| compound | symmetry | case | experimental value | theory | remark | V/N [Å³ per atom] |
|---|---|---|---|---|---|---|
| monoclinic PtMoTe4 | P2/m, no. 10 | - | - | r²SCAN+rVV10 | - | 26.0 |
| Cu3Au-type NiPt3 | - | (110) in-plane biaxial strain of -1.2% | - | DFT-PBE | - | 14.4 |
| RuGa | P4/mmm | at 3 GPa | RuGa (Pm-3m) at ambient pressure: volume = 13.64 Å³/atom (diffraction) | CHGNet 0.3.0 (machine-learned potential) | - | 13.7 |
| IrCo3 | Cmc21 | - | - | PET-OMat-S (machine-learned potential) | - | 11.9 |
| tetragonal Hf2Zr3O10 | I4/mmm, no. 139 | (001) in-plane biaxial strain of +2.4% | - | MACE-MPA-0 (machine-learned potential) | - | 11.7 |
| NiAs-type MoN | - | -1.2% strain applied along the [0001] axis | unstrained MoN (P63mc): volume = 10.01 Å³/atom (diffraction) | DFT-PBEsol | - | 9.7 |
| Zr3TiO8 | Amm2 | at 12 GPa | - | rigid-ion Morse (force field) | doubtful | 10.4 |
| orthorhombic ZnSnPAs | I212121, no. 24 | (001) in-plane biaxial strain of -3% | - | DFT-PBE | - | 23.9 |
| orthorhombic Hf3ZrO8 | Pmm2, no. 25 | - | - | SevenNet-l3i5 (machine-learned potential) | - | 11.4 |
| lonsdaleite Ge | - | - | Ge (Fd-3m): volume = 22.64 Å³/atom (298 K, diffraction) | PW91 | - | 24.1 |
| monoclinic HfZrMo2C4 | C2/m, no. 12 | (001) in-plane biaxial strain of -0.8% | - | DFT-PBEsol | - | 11.1 |
| hexagonal CdS | P63/mmc, no. 194 | (11-20) in-plane biaxial strain of +2% | unstrained CdS (F-43m): volume = 24.81 Å³/atom (diffraction) | PET-OMat-S (machine-learned potential) | - | 21.6 |
| orthorhombic ScNbH2 | Pmmm, no. 47 | +2.4% strain applied along the [100] axis | - | DFT-PBE | - | 11.8 |
| orthorhombic HfZrTi2O8 | Cmm2, no. 35 | - | - | DFT-PBE | - | 11.8 |
| tetragonal Ti4Ni3P8 | P-4m2, no. 115 | (001) in-plane biaxial strain of -0.8% | - | DFT-PBE | - | 13.6 |
| rhombohedral MgBi2TiO6 | R-3, no. 148 | - | - | DFT (LDA) | - | 11.9 |
| B2 YCu | - | at a pressure of 1 GPa | - | DFT (LDA) | - | 19.1 |
| orthorhombic SnO | Pmn21, no. 31 | (010) in-plane biaxial strain of +1.2% | unstrained SnO (P4/nmm): volume = 18.13 Å³/atom (296 K, diffraction) | DFT (LDA) | - | 18.1 |
| monoclinic Be3Cu | C2/m, no. 12 | (010) in-plane biaxial strain of -1% | - | PET-OMat-S (machine-learned potential) | - | 8.7 |
| rhombohedral SnSi5C6 | R3, no. 146 | -2.25% strain applied along the [1-100] axis | - | PET-OMat-S (machine-learned potential) | - | 11.2 |
| rhombohedral Ti2Ni2AlSb | R3m, no. 160 | (0001) in-plane biaxial strain of +1.6% | - | PET-OMat-S (machine-learned potential) | - | 16.9 |
| rhombohedral Sn4P3 | R-3m, no. 166 | - | - | DFT-PBE | - | 23.9 |
| monoclinic Sn2Si3Ge5 | C2, no. 5 | -2% strain applied along the [100] axis | - | GFN1-xTB (tight binding) | - | 24.5 |
| hexagonal WAs | P63mc, no. 186 | - | - | DFT-PBE | - | 17.4 |